Calculated properties

1. In₂S₃ in R3̄c, uniaxial strain ∥ [0001]: +1.5%: DFT (r2SCAN) volume 22.5 Å³/atom [experiment: unstrained In2S3 (R-3c): volume = 21.83 Å³/atom (diffraction)]
2. CrTe₃Se₈ in P3̄m1: rev-vdW-DF2 formation energy -0.11 eV/atom
3. Mo₄InAlC₂ in P6̄m2: DFT (PBEsol) calculated band gap 0.00 eV
4. RuO₄ in C2/c, -2% isotropic strain within the (100) plane: rev-vdW-DF2 strain energy E_s 1.765 meV atom⁻¹, average in-plane stress (σ_xx + σ_yy)/2 (tensile > 0) -0.608 GPa
5. WMo₂S₂Se₄ in Cm, -3.6% biaxial (001) strain at constant perpendicular cell length: r²SCAN+D3(BJ) strain energy E_s 29.75 meV atom⁻¹, average in-plane stress (σ_xx + σ_yy)/2 (tensile > 0) -7.250 GPa
6. Y₂SeH₄ in R3̄m: PBEsol+SOC m_e* 0.51 m_e
7. AgMnS₂ in P6₃/mmc: DFT (PBEsol) near-Fermi-level density of states (DOS, window half-width ≈ 0.2 eV) 0.404 states/eV per atom, electron spin polarization in an energy window around E_F -50.28 %, maximum site-projected spin moment 2.049 Bohr magnetons
8. Pb₄SnS₂Se₃ in R3̄m, +2% isotropic strain within the (0001) plane: DFT (PBEsol) volume 27.4 Å³/atom